Computed values

GGA-PBEsol run on LaH2F [No. 191], uniaxial [11-20] strain of +2% finished: elastic strain energy = 1.831 meV/atom, applied uniaxial stress (σ > 0 for tension) = 1.915 GPa
GGA-PBE run on Sc5InN6 [No. 65], +1.5% (100) biaxial strain finished: directionally averaged hole effective mass (harmonic mean) = 0.347 m_e, elastic strain energy = 5.836 meV/atom, half-trace of the in-plane stress tensor (compression negative) = 5.273 GPa
MACE-MPA-0 (machine-learned potential) run on ZrTiH4 [No. 12], -1% (001) biaxial strain (remark: doubtful) finished: elastic strain energy = 1.151 meV/atom, half-trace of the in-plane stress tensor (compression negative) = -2.200 GPa
GGA-PBEsol run on MoAg [No. 123], ε_biax = +2.4% in the (001) plane, all other strains zero finished: average nearest-neighbor distance = 2.706 angstrom, d_min(Mo–first shell) = 2.706 angstrom, distance from Mo to its farthest first-shell neighbor = 2.953 angstrom
rVV10 run on Co2CCl2 [No. 164] finished: frequency of the lowest Γ-point optical mode (negative values denote imaginary frequencies) = -109.9 1/cm
PBE0@PBE run on CdZnSn2O6 [R3], -0.5% biaxial strain in the (0001) plane finished: theoretical smallest valence-to-conduction band gap at the same k-point = 3.489 eV
PET-MAD-S 1.6+D3(BJ) (machine-learned potential) run on PtS2 [No. 164], uniaxial [1-100] strain of -1.6% (remark: doubtful: it relaxed to a cell whose proportions differ from the given one's by over 8%; without LO-TO splitting) finished: highest phonon wavenumber at q = 0 (without LO–TO splitting) = 356 1/cm; vs expt.: PtS2 (P-3m1): highest zone-centre phonon = 343 cm⁻¹ (film, Raman)
r2SCAN+D3(BJ) run on AlB4N3Sb2 [No. 8] finished: theoretical density = 3.948 g/cm³, average nearest-neighbor distance = 1.643 angstrom, lattice parameter a = 8.361 angstrom, b-axis length = 7.193 angstrom, unit-cell edge length c = 5.234 angstrom, lattice angle β of the conventional cell = 108.1 °
GGA-PBE run on YCo6Ge6 [No. 63] finished: heat of formation = -0.3 eV atom⁻¹
revPBE run on HfTiN2 [No. 164] (remark: doubtful: it includes the strain energy of another functional's geometry) finished: heat of formation = -1.5 eV atom⁻¹
GGA-PBE run on ilmenite NaSbO3 [R-3], +2.4% biaxial strain in the (0001) plane finished: ε_s = 9
rev-vdW-DF2 run on BiSbSe3, free-standing 2D crystal (remark: doubtful) finished: conduction band minimum below the vacuum level = 5.3 eV
r²SCAN run on CsNaMgSe2 [No. 115] finished: theoretical smallest valence-to-conduction band gap at the same k-point = 2.108 eV
PBE0@PBE run on Ga3PAs2 [No. 156] finished: theoretical smallest valence-to-conduction band gap at the same k-point = 2.321 eV
GGA-PBE run on WMoO6, free-standing 2D crystal, uniaxial strain of +1.2% parallel to the shortest primitive vector finished: lattice parameter a = 3.769 angstrom, b-axis length = 3.841 angstrom, average nearest-neighbor distance = 1.790 angstrom, z_max − z_min of the atomic positions = 6.392 angstrom, d_min(Mo–first shell) = 1.679 angstrom, distance from Mo to its farthest first-shell neighbor = 2.097 angstrom
MACE-MPA-0 (machine-learned potential) run on InAlN2 [Pna21] finished: average volume per atom = 13 Å^3/atom